orthorhombic Co16Fe10Ga13NbNi8(0 0 1) surface [Pmm2] / DFT-r2SCAN (remark: on the NbNi4Ga3 side of (001), next to Nb and Ni) / DFT-r2SCAN energy of side-by-side NH3 dissociation products: -1.52 eV
hexagonal intermetallic EuAl3 [P63/mmc] / DFT-r2SCAN / G-modulus: 48 GPa / Young's modulus of elasticity: 115 GPa
rhombohedral Ge4SeTe3(10-14) surface [R3m] / r2SCAN+rVV10 / specific surface energy: 0.36 J/m²
WO3 [R3c] / r2SCAN+U / cell volume per atom: 13.4 Å3/atom; vs observed: WO3 (P21/c): volume 13.22 Å³/atom (diffraction)
monoclinic rubidium cerium gadolinium sulfide Rb7Ce4GdS12(1 3 1) surface [P2/m] / DFT-r2SCAN / electron work function: 3.58 eV
tetragonal PPt8Te7 [P-4m2] / DFT-r2SCAN / compression modulus: 94 GPa
tetragonal O36PbSi17(1 0 1) surface [I-4] / DFT-r2SCAN (remark: may be polar) / specific surface energy: 1.76 J/m²
rhombohedral cesium lanthanum iridium oxide Cs3LaIrO6 [R-3c] / DFT-PBEsol / compression modulus: 45 GPa
orthorhombic lead tin selenide PbSnSe2 [Amm2] / DFT-HSE06 / calculated minimum direct energy gap: 0.91 eV
rhombohedral AlCaO6PbTa [R3] / DFT-r2SCAN / ρ_calc: 7.86 g/cc / E_compound − E_competing phases: 46 meV per atom / cohesive energy per atom: 6.22 eV per atom
LaPt3P [P4/nmm] / DFT-r2SCAN / total magnetic moment per atom: 0.00 μ_B/atom
tetragonal As4CdGe2Mg [I-4] / r2SCAN+rVV10 / total magnetic moment per atom: 0.00 μ_B/atom